rock-salt AlAs [Fm-3m] by PBE+D3(BJ) (remark: without LO-TO splitting) → highest Γ-point phonon frequency 202 cm⁻¹; vs measured: AlAs (zinc blende, F-43m): highest zone-centre phonon 363 cm⁻¹ (Raman)
AgLaO<sub>2</sub> [R-3m], +2% uniaxial strain along [0001], other dimensions held by PBEsol (remark: without LO-TO splitting) → highest Γ-point phonon frequency 555 cm⁻¹
GaAlNP [R3m], at 10 GPa by PET-MAD-S 1.6 (machine-learned potential) (remark: without LO-TO splitting) → highest Γ-point phonon frequency 741 cm⁻¹
Al<sub>2</sub>NiCo [P4/mmm], +1.2% biaxial strain in the (100) plane by EAM (force field) (remark: without LO-TO splitting) → highest Γ-point phonon frequency 353 cm⁻¹